First-principles data

## Zr6CN5 (P2/m)
PET-OMat-S (machine-learned potential) results
remark: without LO-TO splitting
highest phonon wavenumber at q = 0 (without LO–TO splitting): 578 cm-1

## cubic GaAs, -1.5% biaxial strain in the (001) plane
PBE+D3(BJ) results
remark: without LO-TO splitting
highest phonon wavenumber at q = 0 (without LO–TO splitting): 280 cm-1
experiment: unstrained GaAs (F-43m): highest zone-centre phonon = 269.1 cm⁻¹ (polycrystal, 295 K, micro-Raman)

## cubic GaSb, +2% biaxial strain in the (001) plane, other dimensions held
SevenNet-l3i5 (machine-learned potential) results
remark: without LO-TO splitting
highest phonon wavenumber at q = 0 (without LO–TO splitting): 169 cm-1
experiment: GaSb (F-43m): highest zone-centre phonon = 226 cm⁻¹ (by Raman scattering, on a bulk sample)

## BiCuSeO (P4/nmm), at 8 GPa
DFT (LDA) results
remark: without LO-TO splitting
highest phonon wavenumber at q = 0 (without LO–TO splitting): 472 cm-1

## Hf2MoVO8 (Cmm2)
MACE-MPA-0 (machine-learned potential) results
remark: without LO-TO splitting
highest phonon wavenumber at q = 0 (without LO–TO splitting): 725 cm-1

## LaAuAl3 (I4mm), at 6 GPa
MACE-MPA-0 (machine-learned potential) results
remark: without LO-TO splitting
highest phonon wavenumber at q = 0 (without LO–TO splitting): 372 cm-1

## Sr6SiN2S (P4/mmm)
PET-MAD-S 1.6 (machine-learned potential) results
remark: without LO-TO splitting
highest phonon wavenumber at q = 0 (without LO–TO splitting): 459 cm-1

## CdHgMg2Se4 (Pmm2)
DFT-PBE results
remark: without LO-TO splitting
highest phonon wavenumber at q = 0 (without LO–TO splitting): 268 cm-1

## YBiO4 (I41/amd)
MACE-MPA-0 (machine-learned potential) results
remark: without LO-TO splitting
highest phonon wavenumber at q = 0 (without LO–TO splitting): 600 cm-1

## Cs2PtGe2 (P-3m1)
PET-OMAD-S (machine-learned potential) results
remark: without LO-TO splitting
highest phonon wavenumber at q = 0 (without LO–TO splitting): 392 cm-1

## rutile MgF2 (P42/mnm)
DFT-PBE results
remark: without LO-TO splitting
highest phonon wavenumber at q = 0 (without LO–TO splitting): 488 cm-1
experiment: highest zone-centre phonon = 511.2 cm⁻¹ (rutile, single crystal, 300 K, Raman spectroscopy)

## Li2SbTaO6 (R3)
DFT-PBE results
remark: without LO-TO splitting
highest phonon wavenumber at q = 0 (without LO–TO splitting): 713 cm-1

## w-BN (P63mc), -1.2% biaxial strain in the (0001) plane
revPBE+D3 results
remark: without LO-TO splitting
highest phonon wavenumber at q = 0 (without LO–TO splitting): 1137 cm-1
experiment: unstrained BN (hexagonal layered (h-BN), P63/mmc): highest zone-centre phonon = 1365 cm⁻¹ (powder, Raman spectroscopy)

## LiFe2ZnAs2 (P4mm), +2% uniaxial strain along [001]
DFT-PBE results
remark: without LO-TO splitting
highest phonon wavenumber at q = 0 (without LO–TO splitting): 374 cm-1

## tetragonal PtS, -3% biaxial strain in the (100) plane
rev-vdW-DF2 results
remark: without LO-TO splitting
highest phonon wavenumber at q = 0 (without LO–TO splitting): 508 cm-1

## RuCoAl2 (Fm-3m), -0.8% uniaxial strain along [111]
DFT-PBE results
remark: without LO-TO splitting
highest phonon wavenumber at q = 0 (without LO–TO splitting): 351 cm-1

## TiSiC2 (P3m1)
PET-OMAD-S (machine-learned potential) results
remark: without LO-TO splitting
highest phonon wavenumber at q = 0 (without LO–TO splitting): 839 cm-1

## RuFeSe4 (P2/m)
DFT (LDA) results
remark: without LO-TO splitting
highest phonon wavenumber at q = 0 (without LO–TO splitting): 317 cm-1

## Ge3Si5 (Pmm2), +2% biaxial strain in the (001) plane
Tersoff (force field) results
remark: without LO-TO splitting
highest phonon wavenumber at q = 0 (without LO–TO splitting): 504 cm-1

## In2Ga3As5 (R3m), on the lattice of In2Ga3P5
GFN1-xTB (tight binding) results
remark: without LO-TO splitting
highest phonon wavenumber at q = 0 (without LO–TO splitting): 282 cm-1
experiment: unstrained In0.4Ga0.6As (alloy, F-43m): highest zone-centre phonon = 260 cm⁻¹ (far-infrared reflectivity)

## GeO2 (R32)
DFT-PBE results
remark: without LO-TO splitting
highest phonon wavenumber at q = 0 (without LO–TO splitting): 926 cm-1
experiment: GeO2 (rutile, P42/mnm): highest zone-centre phonon = 870 cm⁻¹ (single crystal, B2g, Raman)

## zinc-blende AlP
DFT-PBE results
remark: without LO-TO splitting
highest phonon wavenumber at q = 0 (without LO–TO splitting): 428 cm-1
experiment: zone-centre TO phonon = 54.6 meV (300 K)

## diamond-cubic Ge (Fd-3m)
DFT-r2SCAN results
remark: without LO-TO splitting
highest phonon wavenumber at q = 0 (without LO–TO splitting): 295 cm-1
experiment: highest zone-centre phonon = 300.6 cm⁻¹ (diamond, Raman)

## SrCaTi2O6 (I-42m), -1.2% biaxial strain in the (001) plane
DFT-PBEsol results
remark: without LO-TO splitting
highest phonon wavenumber at q = 0 (without LO–TO splitting): 828 cm-1

## double perovskite Ba2ZnMoO6, at 12 GPa
DFT-PBE results
remark: without LO-TO splitting
highest phonon wavenumber at q = 0 (without LO–TO splitting): 807 cm-1
experiment: Ba2ZnMoO6 (Fm-3m) at ambient pressure: highest zone-centre phonon = 785 cm⁻¹ (powder, Raman)

## GaBP2 (P-6m2)
DFT (LDA) results
remark: without LO-TO splitting
highest phonon wavenumber at q = 0 (without LO–TO splitting): 614 cm-1

## Zn4SSe2Te (P3m1)
MACE-MPA-0 (machine-learned potential) results
remark: without LO-TO splitting
highest phonon wavenumber at q = 0 (without LO–TO splitting): 286 cm-1

## CdSiN2 (R3m), -0.5% biaxial strain in the (0001) plane
PET-MAD-S 1.6 (machine-learned potential) results
remark: without LO-TO splitting
highest phonon wavenumber at q = 0 (without LO–TO splitting): 1078 cm-1

## alumotantite (AlTaO4), +0.8% biaxial strain in the (010) plane
MACE-MPA-0 (machine-learned potential) results
remark: without LO-TO splitting
highest phonon wavenumber at q = 0 (without LO–TO splitting): 801 cm-1

## Pt5Te4 (P21/c)
PET-OMAD-S (machine-learned potential) results
remark: without LO-TO splitting
highest phonon wavenumber at q = 0 (without LO–TO splitting): 212 cm-1

## rock-salt ScS, +1.5% biaxial strain in the (110) plane, other dimensions held
BLYP results
remark: without LO-TO splitting
highest phonon wavenumber at q = 0 (without LO–TO splitting): 257 cm-1

## C, free-standing 2D crystal, +1% uniaxial strain in its plane, at right angles to a shortest lattice vector
AM05 results
remark: without LO-TO splitting
highest phonon wavenumber at q = 0 (without LO–TO splitting): 1576 cm-1